[r²SCAN] CdHgZn2Te4 in P3m1: V/N = 32 Å^3/atom
[r²SCAN] marcasite FeS2 in Pnnm, at 8 GPa: V/N = 13 Å^3/atom; vs experimental value: FeS2 (Pnnm) at ambient pressure: volume 13.61 Å³/atom (diffraction)
[r²SCAN] BaHfN2 in I-42d: harmonic mean of the directional hole effective masses = 0.806 m0, largest normal-mode wavenumber at the simulation cell's Brillouin-zone center = 817.9 1/cm
[BEEF-vdW] Hf2 Pt1 S1 Se3 Te2 in No. 8: V/N = 28 Å^3/atom
[HISS+SOC] BaMgOPo in P63mc: V/N = 28 Å^3/atom
[TASK] Ga2 In1 Sb3 in No. 44: CBM effective mass = 0.03 m0
[HSE] LiNbO3-type zinc metatitanate, +1.6% uniaxial strain along [1-100]: theoretical direct gap E_g,dir = 4.562 eV; vs experimental value: unstrained ZnTiO3 (R-3): band gap 3.06 eV
[r²SCAN] ordered Sn0.5Ge0.5S0.25Te0.75 in No. 160: CBM effective mass = 0.26 m0
[GGA-PBEsol] Tl2AlH5 in P4/mmm: V/N = 15 Å^3/atom
[MS-B86bl] ordered Ga0.75Al0.25N in No. 215, +1.6% biaxial strain in the (001) plane: theoretical electronic band gap = 2.2 eV; vs experimental value: Ga0.75Al0.25N (alloy): optical gap 4.2 eV (film, nanostructure, 10 K, approximate absorption edge, waveguide layer in GaN quantum dot heterostructure, photoluminescence excitation)
[GGA-PBEsol] cubic hafnium(IV) nitride, +1.5% uniaxial strain along [110] (remark: without LO-TO splitting): top zone-centre optical mode = 676 1/cm
[GGA-PBEsol] RbSrBiBr6 in P312: stiffness matrix element C33 = 7.72 GPa, stiffness matrix element C44 = 4.43 GPa, Hill-averaged Poisson ratio = 0.338, v_L (polycrystal) = 1.910 km/s, speed of sound (shear waves, polycrystal) = 0.946 km/s, elastic-constant Debye temperature T_D = 91.85 K
[HSE] BTaO4 in F-43m: theoretical direct gap E_g,dir = 6.412 eV
[GGA-PBEsol] Cd2 S5 Se1 Zn4 in No. 1, +1% uniaxial strain along [001]: total energy per atom referenced to zero strain = 0.504 meV atom⁻¹, uniaxial stress σ (positive in tension) = 0.759 GPa
[GGA-PBEsol] ordered Si0.5Ge0.25Sn0.25 in No. 160, +2.4% biaxial strain in the (0001) plane, other dimensions held: average DOS within approximately ±0.2 eV of the Fermi level = 0.050 states/eV per atom, total energy per atom referenced to zero strain = 12.76 meV atom⁻¹, average in-plane stress (σ_xx + σ_yy)/2 (tensile > 0) = 3.541 GPa
[PET-OMat-S (machine-learned potential)] ordered Cd0.75Hg0.25TlCl in No. 121: V/N = 32 Å^3/atom